Calculated properties

Within HSE, HgMoO4 (C2/c) is found to have a volume of 14 Å³/atom. In experiments on it, the volume is 13.58 Å³/atom (diffraction). Y3Pt2Ga intermetallic (P4/mmm, No. 123) was studied in r²SCAN+D3(BJ), where its energy of formation equals -1.1 eV/atom. Within r²SCAN, La4Ni2Zn2BC (I4/mmm, No. 139) (remark: without LO-TO splitting) is found to have a top optical phonon of 761 cm-1. Within BEEF-vdW, 1T-NbTe2 (remark: without LO-TO splitting) is found to have a top optical phonon of 254 cm-1. Measurements on NbTe2 (monoclinic distorted 1T, C2/m) find a highest zone-centre phonon of 254.1 cm⁻¹ (Raman spectroscopy).